Computed values

## Au3TlGe in No. 99
r2SCAN results
ΔH_f: 0.00 eV/atom

## HB4O5F3 in No. 1
r2SCAN results
ΔH_f: -2.51 eV/atom

## potassium pentavanadate in No. 157
r2SCAN+rVV10 results
ΔH_f: -2.57 eV/atom

## Li2GeWO6 in R3
PBEsol results
ΔH_f: -2.08 eV/atom

## ScAl2N3 in No. 160
r2SCAN+rVV10 results
ΔH_f: -1.70 eV/atom

## silicon diselenide in No. 33
r2SCAN+rVV10 results
ΔH_f: -0.47 eV/atom
experiment: SiSe2 (Ibam): formation enthalpy = -180 kJ/mol (298 K, thermochemical tables)

## Sc3Sb2S in No. 164
r2SCAN results
ΔH_f: -1.40 eV/atom

## NaBi2Cl3 in No. 191
r2SCAN results
ΔH_f: -0.97 eV/atom

## YTh in No. 166
r2SCAN results
ΔH_f: 0.06 eV/atom

## defect chalcopyrite Hg2GeSe4
HSE06 results
ΔH_f: -0.32 eV/atom

## 6H-lead iodide
vdW-DF3-opt2 results
ΔH_f: -0.62 eV/atom
experiment: PbI2 (P-3m1): formation enthalpy = -175.5 kJ/mol (standard enthalpy quoted from a thermochemical table)

## YHfTaO6 in No. 7
HSE06 results
ΔH_f: -3.42 eV/atom